crystal; symmetry; case; functional; remark; theoretical band gap [eV]; observed
tetragonal InAlP2; P-4m2, no. 115; [001] axis strained by +2.4%, remaining dimensions unchanged; GLLB-SC; -; 2.54; Al0.5In0.5P (alloy, F-43m): smallest direct gap = 2.61 eV (film, 6e+17 carriers per cm³, p-type cladding layer in laser structure, photoreflectance)
monoclinic IrCoNi6Si8; Pm, no. 6; -; GGA-PBEsol; -; 0.00; -
cubic NiCo2S4; Fd-3m, no. 227; -; HSEsol; -; 0.00; band gap = 0 eV (spinel, metallic, no gap)
rhombohedral K2CaC2O6; R-3m, no. 166; -; PBE+D4; -; 4.50; -
cubic Y2O3; Ia-3; -; r²SCAN; -; 4.75; band gap = 5.5 eV (bixbyite)
rhombohedral CoAg2Al2; R-3m, no. 166; ferromagnetic (11-20) planes stacked antiferromagnetically; WC; -; 0.00; -
orthorhombic LiHS; Ama2, no. 40; [001]–[010] shear strain: +2.25%; PW91; -; 3.39; -
Sc2InGaO6; P1; P1 order with 50% unlike pairs; HSE; doubtful: the cells may differ in a second way, such as a distortion that only some of them made, so their differences needn't come from the stated change; 4.24; -